Simulation summary

In the lab, GeSb2Te4 (phase not stated) shows a formation enthalpy of -92 kJ/mol. We ran vdW-DF-cx on GeSb2Te4 (R3m) and found that its E_f is -0.10 eV per atom.
When manganese disilicide (I4/mmm) is calculated with r2SCAN, the net spin moment is 0.00 μ_B/atom.
When F at an interstitial site in scandium carbodiimide (R-3c) is calculated with r2SCAN, the binding energy for single-F insertion is 1.01 eV, the change in cell volume induced by one extra fluorine atom is 3.3 Å^3 and the M_tot(host cell + one F atom) − M_tot(host cell) is 1 μB.
We ran r2SCAN, with a whole hole on rock salt zirconium nitride (element: N, hole: whole) and found that its N K-edge energy at the first inflection point (full core hole) is 397.4 eV, its N K-edge first-peak energy with a full core hole is 400.2 eV, its N K-edge XANES first-peak cross section (full core hole) is 1.547 Mb and its position of the nitrogen K-edge absorption maximum in the full core-hole (FCH) approximation is 400.2 eV.
When Ni at an interstitial site in orthorhombic perovskite barium titanate is calculated with the study of a defect in HSE06 (with r2SCAN's lattice and size correction), the HSE06 ionization energy of the deepest defect level, measured from the nearer band edge is 1.12 eV.
In experiments on Bi2O3 (P21/c), the density is 9.371 g/cm³ (α (bismite), 298 K, X-ray density) and the cohesive energy is 1735.6 kJ/mol (298.15 K, enthalpy of atomisation at 298 K). We ran r2SCAN on monoclinic bismuth oxide and found that its density is 9.27 g/cm3, its energy relative to competing phases is -44 meV per atom and its cohesive energy of the solid is 3.90 eV per atom.
When LiIn2S3Br (Ima2) is calculated with HSE06, the computed Eg is 2.96 eV.
When Th5Ge3 (P6_3/mcm) is calculated with r2SCAN+rVV10, the volume is 27.4 Å3/atom.
We ran r2SCAN on Ti5Ga3O (P6_3/mcm) and found that its volume is 14.4 Å3/atom.
When PS (α, C2/c) is measured, the density is 2.26 g/cm³. When PS (Pbcn) is calculated with r2SCAN+D4, the density is 2.41 g/cm3 and the energy relative to competing phases is 68 meV per atom.
Experiment gives BaHfN2 (P4/nmm) a band gap of 2.17 eV (polycrystal, optical absorption edge). When BaHfN2 (P4/nmm) is calculated with DD-r2SCANH with spin-orbit coupling, the computed Eg is 2.57 eV.
When Al2SeO6 (P42/mnm) is calculated with r2SCAN+rVV10, the volume is 8.8 Å3/atom.
When the (20-21) NiAs-type cobalt monoantimonide surface (P6_3/mmc) is calculated with r2SCAN+rVV10, the surface energy is 1.39 J/m2.
When Ca2V3O8 (C2/m) (start: r²SCAN) is calculated with spin-polarised G0W0@r2SCAN, the G0W0 quasiparticle energy of the lowest unoccupied d level measured from EC (r2SCAN start) is 0.00 eV.
When PrH2I (R-3m) is calculated with the study of doping limits (r2SCAN+rVV10, against HSE06's band edges), the depth of the n-type pinning level below the bottom of the conduction band is -0.23 eV, the lowest Fermi level attainable by p-type doping, referenced to the VBM is 0.84 eV and the lower of the n-type and p-type doping limits is -0.23 eV.
We ran r2SCAN+rVV10 on Ag4TiS4 (I-42m) and found that its density is 5.52 g/cm3, its energy relative to competing phases is 16 meV per atom and its cohesive energy of the solid is 3.88 eV per atom.
We ran r2SCAN, at 300 K on CdSiN2 (Pna2_1) and found that its electron density-of-states effective mass is 0.33 m_0 and its hole DOS mass is 2.31 m_0.
When the (100) Eu3HgO surface (Pm-3m) is calculated with r2SCAN+rVV10, the surface energy is 0.76 J/m2.
We ran HSE06 with spin-orbit coupling where it matters, at 300 K on Sc3GaO6 (Ia-3) (carriers: electrons) and found that its density of states effective mass for electrons mde with the HSE06 hybrid functional is 0.46 m_0.
We ran r2SCAN on CoTh2N3 (Immm) and found that its bulk modulus B0 is 212 GPa.
We ran r2SCAN on Sc4Pb2C (I4/mmm) and found that its density is 6.66 g/cm3, its energy relative to competing phases is -20 meV per atom, its cohesive energy of the solid is 4.96 eV per atom and its total DOS at the Fermi energy is 0.08 per eV per atom.
We ran r2SCAN on Sr3ZnO (Pm-3m) and found that its rigidity modulus is 16 GPa and its elastic modulus is 43 GPa.
We ran r2SCAN+U on the (112) double perovskite strontium copper tellurate surface and found that its E_vac − E_VBM is 6.53 eV.
We ran r2SCAN on the (10-14) SrGa2Sb2 surface (R-3m) and found that its E_vac − E_VBM is 3.82 eV.
We ran HSE06 on MgIrF6 (R-3) and found that its computed Eg is 2.11 eV.
When Ta18MoGe11 (P1) (non-spin-polarized) is calculated with r2SCAN, the E_f is -0.28 eV per atom.
We ran r2SCAN+rVV10 on PbHg2I6 (C2/m) and found that its net spin moment is 0.00 μ_B/atom.
When Li on Hg's site in Ag2HgGeSe2S2 (C2) is calculated with a hydrogen-like model (on r2SCAN+rVV10's band mass) (remark: a hydrogen-like estimate), the acceptor level above the VBM is 0.04 eV and the ionization energy of the deepest defect level, measured from the nearer band edge is 0.04 eV.
When the (100) olivine-type cadmium orthogermanate surface is calculated with r2SCAN, the H2O adsorption energy at a metal or metalloid cation site is -1.00 eV, the NH3 adsorption energy at a metal or metalloid cation site is -1.20 eV and the E_ads(H2O) − E_ads(NH3) on a metal or metalloid ion is 0.19 eV.
When RbK15Bi8Cl40 (P1) is calculated with HSEsol, the computed Eg is 4.38 eV.
We ran the study of a defect (r2SCAN, against HSE06's band edges) on C on P's site in BeSiAsP (Cc) and found that its E_form (mid-gap Fermi level, growth conditions favoring the defect) is 1.50 eV.
When the (110) Cu2ZnSiSeS3 surface (Cm) (against: water) is calculated with HSE06, as a correction to r2SCAN+rVV10 (remark: from the mean of two faces 0.3 eV apart), the ionisation energy calculated with HSE06 is 5.70 eV and the HSE06 electron affinity is 3.38 eV.